Computed values

Calculations on MgAlSe2I (space group P2/m, No. 10) with PBE+D3(BJ) yield a mean atomic volume of 27 Å3/atom. Calculations on Au2BiScO4 (space group P-3m1) (-0.75% biaxial strain in the (0001) plane) with PBEsol yield a mean atomic volume of 15 Å3/atom. With PBE+D3(BJ), we obtain for CdI2-type MgBr2 (space group P-3m1, No. 164) a mean atomic volume of 26 Å3/atom. With r²SCAN, we obtain for La2FeAlO6 (space group P4/mmm, No. 123) a mean atomic volume of 11 Å3/atom. Calculations on α-PbO2-type SnO2 (space group Pbcn, No. 60) with PET-MAD-S 1.6 (machine-learned potential) yield a mean atomic volume of 12 Å3/atom. Experiment gives SnO2 (P42/mnm) a volume of 11.91 Å³/atom (diffraction). Calculations on MgZnO2 (space group Cm) (Cm order with 44% unlike pairs) with PBEsol yield a mean atomic volume of 12 Å3/atom. Calculations on TiV3O8 (space group Cm, No. 8) (-3.6% (001) biaxial strain) with PBEsol yield a mean atomic volume of 11 Å3/atom. Calculations on ThIrPb (space group P-62m) with r²SCAN yield a mean atomic volume of 24 Å3/atom. Calculations on Y2VPO8 (space group I-4m2) (-1% biaxial strain in the (001) plane) with r²SCAN yield a mean atomic volume of 12 Å3/atom. Calculations on Na2NiO2 (space group Immm, No. 71) (under uniaxial strain of +2% in the [100] direction) with r²SCAN yield a mean atomic volume of 12 Å3/atom. In the lab, unstrained Na2NiO2 (Cmc21) shows a volume of 11.84 Å³/atom (diffraction). Calculations on ZnIn2Te4 (space group I-4) (-1.6% biaxial strain in the (001) plane) with PET-MAD-S 1.6 (machine-learned potential) yield a mean atomic volume of 34 Å3/atom. With PBE+U, we obtain for MnNiF4 (space group Cmmm, No. 65) a mean atomic volume of 12 Å3/atom.